Calculated properties

We ran r²SCAN on cubic perovskite RbMgF3 (Pm-3m) and found that its νH is 0.234, its longitudinal wave speed cL in a polycrystal is 5.942 km/s, its transverse acoustic velocity vT in polycrystalline form is 3.499 km/s and its elastic Debye temperature θD is 487.4 K.
We ran GGA-PBEsol on GaN (Fm-3m) (on the lattice of AlN) and found that its νH is 0.259, its longitudinal wave speed cL in a polycrystal is 9.164 km/s, its transverse acoustic velocity vT in polycrystalline form is 5.226 km/s and its elastic Debye temperature θD is 855.0 K. As measured, unstrained GaN (P63mc) has a Poisson's ratio of 0.255 (isotropic average of measured elastic constants), a longitudinal speed of sound of 7.799 km/s (single crystal, average of measured single-crystal elastic constants), a transverse speed of sound of 4.44 km/s (from the single-crystal elastic constants) and a Debye temperature of 653 K (single crystal, from elastic constants, average of measured single-crystal elastic constants).
We ran vdW-DF-cx on cubic cesium niobium selenide (CsNbSe3) (Pm-3m, No. 221) and found that its νH is 0.265, its longitudinal wave speed cL in a polycrystal is 4.571 km/s, its transverse acoustic velocity vT in polycrystalline form is 2.586 km/s and its elastic Debye temperature θD is 284.7 K.
We ran GGA-PBEsol on Cd3ZnS4 (P-43m) and found that its νH is 0.357, its longitudinal wave speed cL in a polycrystal is 4.430 km/s, its transverse acoustic velocity vT in polycrystalline form is 2.089 km/s and its elastic Debye temperature θD is 245.1 K.
We ran optB88-vdW on delta-NNb (using the ZrN cell parameters) and found that its νH is 0.291, its longitudinal wave speed cL in a polycrystal is 6.384 km/s, its transverse acoustic velocity vT in polycrystalline form is 3.464 km/s and its elastic Debye temperature θD is 498.9 K. As measured, unstrained NNb (Fm-3m) has a Poisson's ratio of 0.26 (sound velocity) and a Debye temperature of 363 K (calorimetric, heat capacity). As measured, unstrained NNb (hexagonal epsilon-NNb, P63/mmc) has a longitudinal speed of sound of 8.77 km/s (ceramic, 300 K, ultrasonic interferometry) and a transverse speed of sound of 4.91 km/s (ceramic, 300 K, ultrasonic interferometry).
We ran LDA on rocksalt InN and found that its νH is 0.260, its longitudinal wave speed cL in a polycrystal is 6.235 km/s, its transverse acoustic velocity vT in polycrystalline form is 3.550 km/s and its elastic Debye temperature θD is 510.8 K. Experimentally, InN (wurtzite, P63mc) has a Debye temperature of 660 K (calorimetric, calorimetry).
When B1 BiY is calculated with LDA, the νH is 0.256, the longitudinal wave speed cL in a polycrystal is 3.653 km/s, the transverse acoustic velocity vT in polycrystalline form is 2.093 km/s and the elastic Debye temperature θD is 224.7 K.
We ran r²SCAN on cubic barium yttrium bismuth oxide (Ba2YBiO6) (Fm-3m, No. 225) (using the Ba2YNbO6 cell parameters) and found that its νH is 0.275, its longitudinal wave speed cL in a polycrystal is 6.165 km/s, its transverse acoustic velocity vT in polycrystalline form is 3.436 km/s and its elastic Debye temperature θD is 460.5 K.
When SnSi7 (P-43m) (on the lattice of Si7Ge) is calculated with r²SCAN, the νH is 0.268, the longitudinal wave speed cL in a polycrystal is 7.781 km/s, the transverse acoustic velocity vT in polycrystalline form is 4.378 km/s and the elastic Debye temperature θD is 530.7 K.
When B3 MgSe is calculated with r²SCAN, the νH is 0.341, the longitudinal wave speed cL in a polycrystal is 4.762 km/s, the transverse acoustic velocity vT in polycrystalline form is 2.340 km/s and the elastic Debye temperature θD is 263.4 K.
We ran GGA-PBEsol on Mg3CuO4 (Pm-3m) and found that its νH is 0.242, its longitudinal wave speed cL in a polycrystal is 8.351 km/s, its transverse acoustic velocity vT in polycrystalline form is 4.874 km/s and its elastic Debye temperature θD is 766.3 K.
When rock-salt CdS (Fm-3m) is calculated with r²SCAN, the νH is 0.298, the longitudinal wave speed cL in a polycrystal is 4.774 km/s, the transverse acoustic velocity vT in polycrystalline form is 2.561 km/s and the elastic Debye temperature θD is 311.8 K. Measurements on CdS (P63mc) find a Poisson's ratio of 0.38, a longitudinal speed of sound of 4.25 km/s (single crystal, low temperature, resonant Brillouin scattering) and a transverse speed of sound of 1.8 km/s (300 K). Measurements on CdS (hexagonal, P63mc) find a Debye temperature of 215 K.